Simulation summary

Calculations on V substituting for Mo in double perovskite Ba2FeMoO6 [Fm-3m] (1 in 4) with PBE yield a lattice constant a of 8.107 Å, a mean distance from the doped site to its 6 nearest neighbours of 1.945 Å and a change in volume per atom of -1.203 %. With PBE, we obtain for pyrite-type CoTe2 a lattice constant a of 6.332 Å, a density of 8.220 g/cm³, a mean distance to the nearest neighbour of 2.608 Å and a shortest distance between two atoms of 2.608 Å. In experiments on it, a = 6.318 Å (pyrite, synthesized under high pressure). In experiments on CoTe2 (marcasite, Pnnm), the density is 8 g/cm³ (from X-ray cell). With r²SCAN, we obtain for In_Ga in trigonal GaAlBAs3 [P3m1, #156] (1 in 9) a lattice constant a of 3.819 Å, a lattice constant c of 9.500 Å, a mean distance from the doped site to its 4 nearest neighbours of 2.540 Å and a change in volume per atom of 0.993 %. Calculations on cristobalite SiO2 [P41212, #92] with r²SCAN yield a lattice constant a of 4.971 Å and a lattice constant c of 6.895 Å. In the lab, it shows a = 4.973, c = 6.924 Å (α-cristobalite). Calculations on PdPtTe2Se2 [P3m1] with PBEsol yield a lattice constant a of 3.910 Å and a lattice constant c of 9.799 Å. With PBEsol, we obtain for tetragonal LiAlO2 [P41212, #92] a lattice constant a of 5.176 Å and a lattice constant c of 6.264 Å. Experiment gives LiAlO2 (P41212) a = 5.169, c = 6.268 Å. With PBE+D3(BJ), we obtain for hexagonal ZrSSe [P63mc, #186] a lattice constant a of 3.604 Å and a lattice constant c of 12.23 Å. With PBEsol, we obtain for tetragonal YSc2N3 [I4/mmm, #139] a lattice constant a of 3.273 Å, a lattice constant c of 13.78 Å, a density of 4.969 g/cm³, a mean distance to the nearest neighbour of 2.210 Å and a shortest distance between two atoms of 2.158 Å. With rev-vdW-DF2, we obtain for orthorhombic InCrO2Cl2 [Pmm2, #25] a lattice constant a of 3.371 Å, a lattice constant b of 3.962 Å and a lattice constant c of 7.959 Å. Calculations on hexagonal Hg3AsSe3SI [P63mc, #186] with r2SCAN+D3(BJ) yield a lattice constant a of 7.712 Å, a lattice constant c of 9.897 Å, a density of 6.988 g/cm³, a mean distance to the nearest neighbour of 2.528 Å and a mean spacing of the layers of 4.948 Å. With PBE+D3(BJ), we obtain for HfZrVTe6 [Cm] a lattice constant a of 14.61 Å, a lattice constant b of 3.785 Å, a lattice constant c of 9.268 Å, a density of 7.407 g/cm³, a mean distance to the nearest neighbour of 2.797 Å and a β of the conventional cell of 108.2 °. With PBE, we obtain for Zr_Ti in orthorhombic TiSi [Cmmm, #65] (1 in 16) a lattice constant a of 3.661 Å, a lattice constant b of 4.248 Å, a lattice constant c of 3.813 Å, a mean distance from the doped site to its 12 nearest neighbours of 2.842 Å and a change in volume per atom of 1.597 %. Calculations on Sb_S (site 4 of 4) in monoclinic WMoS2Te2 [Pm, #6] (25% Sb) with PBE+D3(BJ) yield a lattice constant a of 6.265 Å, a lattice constant b of 3.267 Å, a mean distance from the doped site to its 3 nearest neighbours of 2.729 Å and a change in volume per atom of 1.210 %. Calculations on monoclinic Y2Sc3N5 [C2/m, #12] with PBEsol yield a lattice constant a of 10.33 Å, a lattice constant b of 4.653 Å, a lattice constant c of 7.317 Å, a density of 5.093 g/cm³, a mean distance to the nearest neighbour of 2.255 Å and a mean distance from Y to its 6 nearest neighbours of 2.355 Å. With PBE, we obtain for In3Al2As5 [Cm] a lattice constant a of 14.04 Å, a lattice constant b of 4.242 Å and a lattice constant c of 10.39 Å. Calculations on rhombohedral SnCdTe2 [R-3m, #166] with PBE yield a lattice constant a of 4.438 Å, a lattice constant c of 21.42 Å, a density of 6.631 g/cm³, a mean distance to the nearest neighbour of 3.099 Å and a shortest distance between two atoms of 3.074 Å. With PBEsol, we obtain for InGa2AlO6 [Cm] a lattice constant a of 12.53 Å, a lattice constant b of 3.110 Å and a lattice constant c of 5.904 Å. Calculations on rhombohedral Y2O3 [R-3c, #167] with PBEsol yield a lattice constant a of 5.753 Å, a lattice constant c of 14.95 Å, a density of 5.252 g/cm³, a mean distance to the nearest neighbour of 2.224 Å and a mean distance from Y to its 6 nearest neighbours of 2.280 Å. Experimentally, Y2O3 (bixbyite, Ia-3) has a density of 5.04 g/cm³. Calculations on rhombohedral ordered Ga0.5Al0.5P [R3m, #160] with PBEsol yield a lattice constant a of 3.857 Å and a lattice constant c of 18.89 Å. With PBE, we obtain for Ir_Pt (6-fold site) in rhombohedral KPt2Se3 [R-3m, #166] (1 in 8) a lattice constant a of 7.525 Å, a lattice constant c of 19.63 Å, a mean distance from the doped site to its 6 nearest neighbours of 2.527 Å and a change in volume per atom of -0.474 %. With PBEsol, we obtain for rhombohedral ScZnInO4 [R3m, #160] a lattice constant a of 3.401 Å and a lattice constant c of 26.42 Å. With PBEsol, we obtain for monoclinic InGa2Al3As6 [Cm, #8] a lattice constant a of 7.040 Å, a lattice constant b of 12.19 Å, a lattice constant c of 7.048 Å, a density of 4.572 g/cm³, a mean distance to the nearest neighbour of 2.469 Å and a β of the conventional cell of 109.5 °. With PBE, we obtain for rhombohedral ordered In0.5Al1.5O3 [R3, #146] a lattice constant a of 4.998 Å and a lattice constant c of 13.44 Å. With PBEsol, we obtain for a film, in (001) orientation, of AgCuSn (about 13 Å thick) a lattice constant a of 3.977 Å, a mean distance to the nearest neighbour of 2.692 Å and a height between the outermost atoms of 11.21 Å. Calculations on As_Si in β-Mg2Si (1 in 8) with r²SCAN yield a lattice constant a of 6.327 Å, a mean distance from the doped site to its 8 nearest neighbours of 2.816 Å and a change in volume per atom of -0.057 %. With PBE, we obtain for rhombohedral ordered W0.25Mo0.75 [R-3m, #166] a lattice constant a of 8.958 Å, a lattice constant c of 2.746 Å, a density of 12.31 g/cm³, a mean distance to the nearest neighbour of 2.743 Å and a shortest distance between two atoms of 2.743 Å. With PBE, we obtain for Sb_Sn (site 2 of 2) in orthorhombic TiSn3O8 [C222, #21] (16.7% Sb) a lattice constant a of 5.633 Å, a lattice constant b of 10.42 Å, a lattice constant c of 5.640 Å, a mean distance from the doped site to its 6 nearest neighbours of 2.091 Å and a change in volume per atom of 1.312 %. With r²SCAN, we obtain for Cu2AlGaS4 [I-4] a lattice constant a of 5.308 Å and a lattice constant c of 10.49 Å. Calculations on monoclinic BiSb3Te6 [Pm, #6] with PBE+D3(BJ) yield a lattice constant a of 7.456 Å, a lattice constant b of 4.298 Å, a lattice constant c of 10.32 Å, a density of 6.930 g/cm³, a mean distance to the nearest neighbour of 3.031 Å and a β of the conventional cell of 103.9 °. With PBEsol, we obtain for tetragonal ordered Si0.75Ge0.25 [P-4m2, #115] a lattice constant a of 3.880 Å, a lattice constant c of 5.485 Å, a density of 3.155 g/cm³, a mean distance to the nearest neighbour of 2.368 Å and a mean distance from Si to its 4 nearest neighbours of 2.370 Å. Calculations on As substituting for Te (next to 6 Bi) in GeBi2Te4 [R3m] (6.25% As) with r2SCAN+rVV10 yield a lattice constant a of 4.286 Å, a lattice constant c of 41.93 Å, a mean distance from the doped site to its 6 nearest neighbours of 3.070 Å and a change in volume per atom of -2.644 %. With LDA, we obtain for monoclinic NiAu3 [C2/m, #12] a lattice constant a of 4.854 Å, a lattice constant b of 2.817 Å, a lattice constant c of 8.977 Å, a density of 17.88 g/cm³, a mean distance to the nearest neighbour of 2.643 Å and a mean distance from Au to its 12 nearest neighbours of 2.800 Å.